FeNi6Sb (#65)
functional: GGA-PBEsol
near-Fermi-level density of states (DOS, window half-width ≈ 0.2 eV): 0.940 states/eV per atom
spin polarization near the Fermi level: -30.84 %
polycrystalline shear modulus in the Voigt-Reuss-Hill approximation: 78.22 GPa
Young's modulus (Voigt–Reuss–Hill average): 208.2 GPa
largest on-site spin moment: 2.850 Bohr magnetons
polycrystalline Poisson's ratio ν (Hill average): 0.331

LaRhGe (I41md)
functional: vdW-DF-cx
near-Fermi-level density of states (DOS, window half-width ≈ 0.2 eV): 0.602 states/eV per atom

HfSnSe2Te2 (C2/m)
functional: HSE06+D3(BJ)
near-Fermi-level density of states (DOS, window half-width ≈ 0.2 eV): 0.288 states/eV per atom
polycrystalline shear modulus in the Voigt-Reuss-Hill approximation: 17.14 GPa
Young's modulus (Voigt–Reuss–Hill average): 44.61 GPa
polycrystalline Poisson's ratio ν (Hill average): 0.301
polycrystalline longitudinal elastic wave velocity v_l: 2.875 km/s
transverse wave speed c_T in a polycrystalline solid: 1.534 km/s

AlNiRuNb (#119), at 8 GPa
functional: HSE
near-Fermi-level density of states (DOS, window half-width ≈ 0.2 eV): 0.107 states/eV per atom

L12 Mn3Ge, +1.2% uniaxial strain along [001]
functional: r²SCAN
near-Fermi-level density of states (DOS, window half-width ≈ 0.2 eV): 0.621 states/eV per atom
average v_F: 2.916 10⁵ m/s
spin polarization near the Fermi level: -41.12 %
largest on-site spin moment: 3.256 Bohr magnetons
strain energy per atom: 0.857 meV atom⁻¹
σ (uniaxial, tension positive): 1.744 GPa
observed: unstrained Mn3Ge (Pm-3m): ordered moment = 0.87 μB (powder, for Mn, saturation magnetisation per Mn)

full-Heusler AlCo2Mn, -1.2% biaxial strain in the (111) plane
functional: PBEsol+SOC
near-Fermi-level density of states (DOS, window half-width ≈ 0.2 eV): 0.522 states/eV per atom
largest on-site spin moment: 2.607 Bohr magnetons
maximum absolute local orbital moment: 0.015 Bohr magnetons

Mn3Pt2 (P4/mmm), +2% uniaxial strain along [100]
functional: r²SCAN
remark: not the ground state
near-Fermi-level density of states (DOS, window half-width ≈ 0.2 eV): 0.387 states/eV per atom
spin polarization near the Fermi level: -35.24 %
largest on-site spin moment: 4.197 Bohr magnetons

PtV (#221), on the lattice of VRu
functional: BLYP
remark: doubtful
near-Fermi-level density of states (DOS, window half-width ≈ 0.2 eV): 1.732 states/eV per atom
average v_F: 3.215 10⁵ m/s
spin polarization near the Fermi level: 38.46 %